At the optB88-vdW level, a neutral C interstitial in Sn5Ge6C (space group Cm) (36-atom cell, from the pure elements) (remark: doubtful: it includes the strain energy of another functional's geometry) shows an E_f of 1.40 eV. At the rVV10 level, GeI2 (space group P63mc, no. 186) shows a mean atomic volume of 36.6 Å³ per atom. When GeI2 (P-6m2) is measured, the volume is 32.94 Å³/atom (diffraction). According to DFT-r2SCAN, gallium on the platinum site (Ga_Pt) (next to 8 Al and 2 Cu) in RuPt2CuAl8 (space group P422, no. 89) (1 of 8 replaced) has a unit cell dimension a of 5.944 Å, a c lattice constant of 5.355 Å, an average nearest-neighbor distance at the 10-coordinate dopant site of 2.630 Å and a relative change in mean atomic volume of 0.099 %. According to PET-OMAD-S (machine-learned potential), CdSn4Te5 (space group I4) has a GH of 20.21 GPa, a Young's modulus (Voigt–Reuss–Hill average) of 52.33 GPa, an elastic constant C11 of 92.46 GPa, an elastic constant C12 of 28.53 GPa, an elastic constant C13 of 7.93 GPa and an elastic constant C33 of 109.0 GPa. At the BEEF-vdW level, half-Heusler HoPdBi shows a mean atomic volume of 26.9 Å³ per atom. According to DFT-PBEsol, a neutral nitrogen vacancy (V_N) (site 6 of 6) in Sc2GaAl3N6 (space group P3m1, no. 156) (vs. pure elements, 48 atoms/cell) has an E_f of 3.91 eV. According to DFT-HSE06, the (11-20) surface of CdAl4Sb4S (space group R3m) (4.3 Å film) has a calculated minimum vertical band gap of 2.390 eV. At the HISS level, arsenic on the germanium site (As_Ge) in Y8GaGe3Te4 (space group R-3m, no. 166) (1 of 6 replaced) shows a density of states within about 0.4 eV of the Fermi energy of 0.247 states/eV per atom. At the DFT-PBEsol level, AlIn3N4 (space group Pm-3m) shows a mean atomic volume of 11.7 Å³ per atom. At the DFT-PBEsol level, Ti3Ir2NiSi3 (space group P-62m, no. 189) shows an elastic constant C33 of 287.9 GPa, an elastic constant C44 of 92.54 GPa, a maximum phonon frequency at Γ (simulation cell) of 387.8 cm-1, a ν (Hill average) of 0.336, a longitudinal sound velocity vl (polycrystalline) of 5.905 km s⁻¹ and a transverse wave speed cT in a polycrystalline solid of 2.934 km s⁻¹. At the r2SCAN+rVV10 level, a neutral Fe-on-Co antisite (site 2 of 2) in Fe5Co3 (space group P4/mmm) (32-atom cell, Fe-rich) (remark: doubtful: it includes the strain energy of another functional's geometry) shows an E_f of -0.06 eV. According to PBEsol+SOC, a neutral K vacancy in K2MgCoH6 (space group P-3) (30-atom cell) has a density of states within about 0.4 eV of the Fermi energy of 0.227 states/eV per atom. At the r2SCAN+D4 level, InGaSSe (space group Cm, no. 8) shows an electron effective mass m* of 0.27 m0. According to DFT-PBEsol, VW3CN3 (11-20) (space group P3m1, no. 156) (7.1 Å thick layer) has a surface energy of 2.86 J/m². At the DFT-PBEsol level, the (110) surface of HfTiPdCu (space group P4mm) (9.1 Å film) shows a density of states within about 0.2 eV of the Fermi energy of 0.731 states/eV per atom. According to DFT-PBEsol, Mg4Zr5 (100) (space group I4/mmm, no. 139) (18.8 Å thick layer) has a vacuum work function of 3.38 eV.